Simulation summary

orthorhombic Lu3Se2S2 (space group Cmmm); r2SCAN+rVV10; volume: 23.1 Å³ per atom
SnTe3 (space group P4/mmm); r2SCAN+rVV10; volume: 31.8 Å³ per atom
rhombohedral Cd4KP3 (space group R-3m); r2SCAN+rVV10; volume: 24.1 Å³ per atom [experiment: volume = 24.20 Å³/atom (200 K, diffraction)]
tetragonal Si2BAsO8 (space group P-4); DFT-r2SCAN; volume: 12.8 Å³ per atom
orthorhombic Ga2S3 (space group Cmc21); DFT-r2SCAN; volume: 22.2 Å³ per atom [experiment: Ga2S3 (Cc): volume = 21.34 Å³/atom (294 K, diffraction)]
tetragonal GaYLuSbO7 (space group P4122); DFT-r2SCAN; volume: 11.8 Å³ per atom
tetragonal Nb2Ti2Te (space group P4/nmm); r2SCAN+rVV10; volume: 19.7 Å³ per atom
V4SiC3 (space group P63/mmc); DFT-r2SCAN; volume: 10.1 Å³ per atom